Simulation summary

When AgAlTe2 (space group I-42d) is calculated with PET-OMAD-S (machine-learned potential), the volume is 30 Å³ per atom. As measured, it has a volume of 29.31 Å³/atom (diffraction).